We ran r2SCAN+rVV10 on Pb3Bi2Te6 (space group R-3m) and found that its electron effective mass in the ab plane is 0.31 m_0 and its electron effective mass along the c axis is 0.97 m_0.
When CoIr3 (space group P-6m2) is calculated with r²SCAN, the maximum sphere-projected spin moment is 2.13 μB.
When BiCu2S3 (space group Fdd2) is calculated with r²SCAN, the DOS-weighted average of E − EF over occupied S 3p states is -3.46 eV.
We ran r2SCAN+rVV10 on C8H10N2OS (space group P-1) and found that its energy separation between the two highest valence bands is 0.15 eV.
When BaSrNH (space group R3m) is calculated with r²SCAN, the theoretical E_gap is 1.94 eV.
When FeOsTe4 (space group P2/m) is calculated with r²SCAN, the distance to the convex hull is 23 meV atom⁻¹, the cohesive energy Ec is 3.74 eV per atom, the density is 9.39 g/cm^3 and the ΔHf (incl. SOC) is -0.083 eV per atom.
We ran r2SCAN+rVV10 on C11H9NO4 (space group P2_1) and found that its minimum hydrogen–oxygen bond distance d_min is 0.99 Å, its minimum carbon–hydrogen bond distance d_min is 1.08 Å, its minimum carbon–oxygen bond distance d_min is 1.21 Å, its nearest-neighbour spacing d(C–C) is 1.38 Å and its minimum carbon–nitrogen bond distance d_min is 1.39 Å.
When TaRuSb (space group F-43m) is calculated with r²SCAN, the minimum ruthenium–antimony bond distance d_min is 2.66 Å and the minimum tantalum–ruthenium bond distance d_min is 2.66 Å.
When rutile hafnia is calculated with r2SCAN with spin–orbit coupling, the valence-band spin splitting Δv is 0.00 meV, the spin-splitting parameter α of the valence band is 0.00 eV Å, the magnitude of the conduction-band spin splitting is 0.00 meV and the spin-splitting parameter α of the conduction band is 0.00 eV Å.
When RbAgHgCl4 (space group P2_1/m) is calculated with r2SCAN+rVV10, the distance to the convex hull is 57 meV atom⁻¹, the cohesive energy Ec is 2.62 eV per atom, the density is 4.59 g/cm^3 and the ΔHf (incl. SOC) is -1.186 eV per atom.
We ran r²SCAN on Ba2Cu3MgF14 (space group P-1) and found that its single-crystal elastic constant C11 is 125 GPa, its single-crystal elastic constant C12 is 56.1 GPa, its single-crystal elastic constant C13 is 51.0 GPa, its single-crystal elastic constant C22 is 94.4 GPa, its single-crystal elastic constant C23 is 37.7 GPa and its single-crystal elastic constant C33 is 134 GPa.
We ran HSE on CsRb2CuCl5 (space group Ibam) and found that its theoretical Eg (direct) is 2.34 eV.
We ran r²SCAN on ZnSc2S4 thiospinel and found that its m*_DOS (electrons) is 0.31 m_0, its effective conduction band density of states (300 K) is 4.4e+18 per cm³, its ΔE to next CB is 0.88 eV, its hole effective mass mh* is 0.79 m_0, its DOS effective mass m*_DOS (holes) is 1.8 m_0 and its valence band effective density of states Nv at 300 K is 6.3e+19 per cm³.
We ran r²SCAN on SrRuAgP (space group P4/nmm) and found that its G is 27.7 GPa, its Young's modulus is 72.9 GPa, its Poisson ratio (ν) is 0.32, its density is 6.24 g/cm^3, its incompressibility K is 60.6 GPa and its A^U is 4.6.
When MgRhCuAu (space group Pmmm) is calculated with r²SCAN, the reflectivity (450 nm) is 51 %, the reflectivity (550 nm) is 54 %, the reflectivity (633 nm) is 59 % and the reflectivity (650 nm) is 60 %.
When BiInSe2 (space group C2/m) is calculated with r2SCAN+rVV10, the single-crystal elastic constant C11 is 132 GPa, the single-crystal elastic constant C12 is 21.4 GPa, the single-crystal elastic constant C13 is 18.1 GPa, the single-crystal elastic constant C22 is 72.9 GPa, the single-crystal elastic constant C23 is 25.9 GPa and the single-crystal elastic constant C33 is 55.7 GPa.
We ran r²SCAN on Na3BO3 (space group P21/c) and found that its G is 27.1 GPa, its Young's modulus is 70.1 GPa, its Poisson ratio (ν) is 0.30, its density is 2.54 g/cm^3, its incompressibility K is 56.7 GPa and its A^U is 0.64.
We ran r2SCAN+rVV10 on Cs3Ag2SrBr9 (space group P-3m1) and found that its minimum silver–bromine bond distance d_min is 2.69 Å, its minimum strontium–bromine bond distance d_min is 2.94 Å and its minimum cesium–bromine bond distance d_min is 3.87 Å.
When TaVGaC (space group P-6m2) is calculated with r²SCAN, the average partial charge on tantalum by Bader partitioning is 1.30 e, the average partial charge on vanadium by Bader partitioning is 1.25 e, the average partial charge on gallium by Bader partitioning is -0.65 e and the average partial charge on carbon by Bader partitioning is -1.90 e.
We ran r²SCAN on FeNiGa (space group P3m1) and found that its V/N is 11.9 Å3/atom.
We ran r²SCAN on Nb2Co2Ni (space group Immm) and found that its electric field gradient Vzz at Nb is -1.78 ×10²¹ V/m², its EFG asymmetry (Nb) is 0.28, its absolute value of eQV_zz/h at the niobium nucleus is 13.8 MHz, its maximum niobium nuclear quadrupole resonance (NQR) frequency is 2.28 MHz, its electric field gradient Vzz at Co is -0.90 ×10²¹ V/m² and its EFG asymmetry (Co) is 0.75.
We ran r²SCAN on TlCu3S2 (space group C2/m) and found that its distance to the convex hull is 9 meV atom⁻¹, its cohesive energy Ec is 3.57 eV per atom, its density is 7.07 g/cm^3 and its ΔHf (incl. SOC) is -0.265 eV per atom. As measured, it has a formation enthalpy of -159 kJ/mol (298 K, EMF).
We ran r2SCAN+rVV10 on TlCuUTe4 (space group P2_1/m) and found that its magnetization M is 0.00 Bohr magnetons per atom.
When Cs2KAs (space group P63/mmc) is calculated with r2SCAN+rVV10, the enthalpy of formation is -0.48 eV per atom.
We ran r2SCAN+rVV10 on TlZnGaBr4 (space group P2_1/m) and found that its V/N is 30.7 Å3/atom.
When Ti3S4 (space group Cmmm) is calculated with r²SCAN, the average partial charge on titanium by Bader partitioning is 1.65 e and the average partial charge on sulfur by Bader partitioning is -1.24 e.
When Sr3GeAs4 (space group Pnma) is calculated with r2SCAN+rVV10, the electron effective mass along b is 0.15 m_0, the me* along a is 4.2 m_0 and the electron effective mass along the c axis is 4.2 m_0.
We ran r²SCAN on Fe3Ni2 (space group R-3m) and found that its ρ × λ (worst axis) is 10.6 ×10⁻¹⁶ Ω m² and its current spin polarization is 60 %.
When Ag3Sc3TiS8 (space group R-3m) is calculated with r²SCAN, the electron effective mass in the ab plane is 1.5 m_0 and the electron effective mass along the c axis is 3.6 m_0.
We ran r²SCAN on VRhZn (space group P4/nmm) and found that its unscreened plasma frequency is 2.66 eV, its √⟨v_F²⟩ is 2.91 ×10⁵ m/s, its electrical resistivity times electron MFP is 23.8 ×10⁻¹⁶ Ω m², its minimum plasma frequency is 1.41 eV, its ħω_p (max) is 3.10 eV and its product of bulk resistivity and mean free path (ρ0λ) along the optimal axis is 16.8 ×10⁻¹⁶ Ω m².
When C6H12N2O8S3Zn (space group P21) is calculated with r2SCAN+rVV10, the N 2p electron count per atom (filled states) is 3.3, the band center ε_2p − E_VBM of occupied N states is -4.46 eV, the H 1s electron count per atom (filled states) is 0.4, the band center ε_1s − E_VBM of occupied H states is -6.96 eV, the Zn 3d electron count per atom (filled states) is 10 and the band center ε_3d − E_VBM of occupied Zn states is -4.47 eV.
We ran r²SCAN on LiMg2Ga (space group Fm-3m) and found that its C_abs/V of a small sphere in water (400–700 nm) is 5.4 μm²/μm³ and its C_abs/V of a small sphere in water (700–1350 nm) is 1.2 μm²/μm³.